Simulation summary

α-HAlO₂ was studied in rSCAN, where its average electron effective mass equals 0.41 mₑ.
Within DFT (PBE), galena (lead monosulfide) is found to have an average electron effective mass of 0.13 mₑ. As measured, PbS (Fm-3m) has an electron mass of 0.1 m_e.
Within DFT (PBE), ordered W₀.₂₅Mo₀.₇₅O₃ (space group Pm) (+3.6% shear strain between [100] and [001]) is found to have an average electron effective mass of 0.89 mₑ.
Within r2SCAN+rVV10, trigonal elemental selenium (space group P3₂21) (-2.25% uniaxial strain along [11-20]) (remark: doubtful: it relaxed to a cell whose proportions differ from the given one's by over 8%) is found to have an average electron effective mass of 0.20 mₑ.
Within DFT (r2SCAN), defect chalcopyrite cadmium selenogallate (+1.5% biaxial strain in the (110) plane) is found to have an average electron effective mass of 0.17 mₑ. Experimentally, unstrained CdGa2Se4 (I-4) has an electron mass of 0.14 m_e (single crystal, 13 K, analysis of measured exciton spectra).
Within r2SCAN+D4, matlockite-type BaFCl is found to have an average electron effective mass of 0.55 mₑ.
Within AM05, brannerite-type cadmium metavanadate (remark: doubtful) is found to have an average electron effective mass of 1.72 mₑ.
Al3 As2 P1 (space group P3m1) was studied in PW91, where its average electron effective mass equals 0.33 mₑ.
Li2HfWO6 (space group P4/m) was studied in DFT (r2SCAN) (remark: doubtful), where its average electron effective mass equals 0.71 mₑ.
Mo2 S7 Se1 W2 (space group Cm) (-2.4% biaxial strain in the (100) plane) was studied in PBE+D3(BJ) (remark: doubtful), where its average electron effective mass equals 0.46 mₑ.
ZrGeSiO6 (space group P2) (at 10 GPa) was studied in DFT (r2SCAN), where its average electron effective mass equals 0.60 mₑ.
Within GLLB-SC, Ba1 Cl6 Cs2 Pb1 (space group P4/mmm) (at 6 GPa) is found to have an average electron effective mass of 0.34 mₑ.
Within WC, Cu3 In2 O6 Sc1 (space group C2/m) (+1.6% biaxial strain in the (001) plane) is found to have an average electron effective mass of 0.61 mₑ.
Within rSCAN, C (space group Ia-3) (+1.2% biaxial strain in the (110) plane) is found to have an average electron effective mass of 0.41 mₑ. Experiment gives unstrained C (diamond, Fd-3m) an electron mass of 0.386 m_e (single crystal, conductivity, time-resolved cyclotron resonance).
Within DFT (PBE), LiMnO2 (space group P2/c) (+1.5% shear strain between [001] and [010]) (remark: doubtful: the differences between the cells may be largely numerical noise or rounding) is found to have an average electron effective mass of 1.65 mₑ.
8H-zinc monosulfide (+1.6% biaxial strain in the (0001) plane) was studied in DFT (PBE), where its average electron effective mass equals 0.17 mₑ. As measured, unstrained ZnS (hexagonal (C6v)) has an electron mass of 0.28 m_e (single crystal).
Ruddlesden–Popper Li₂SrNb₂O₇ (space group I4/mmm) was studied in WC, where its average electron effective mass equals 0.40 mₑ.
1T-stannic selenide (+5.4% shear strain between [1-100] and [0001]) was studied in TASK (remark: doubtful), where its average electron effective mass equals 0.37 mₑ. In the lab, unstrained SnSe2 (trigonal, P-3m1) shows an electron mass of 2.9 m_e (density-of-states).
CaCH2O3Cl (space group C2/m) (+1% biaxial strain in the (001) plane) was studied in DFT (PBEsol) (remark: doubtful), where its average electron effective mass equals 4.24 mₑ.
B2 Mg3 Se6 (space group Pnnm) was studied in PBE+D3, where its average electron effective mass equals 0.63 mₑ.
Within DFT (PBE), Ge1 O8 Zr3 (space group I4̄2m) (remark: doubtful) is found to have an average electron effective mass of 1.13 mₑ.
Ba1 Ca1 O6 Ti2 (space group P4/mmm) (+1% uniaxial strain along [110]) was studied in rVV10, where its average electron effective mass equals 0.61 mₑ.
Within r2SCAN+D3(BJ), Al4PAs3 (space group Pmm2) (+3% biaxial strain in the (001) plane, other dimensions held) (remark: doubtful) is found to have an average electron effective mass of 0.34 mₑ.
magnesium metasilicate (space group R32) (+2.4% uniaxial strain along [1-100]) was studied in PBEsol+D3, where its average electron effective mass equals 0.36 mₑ.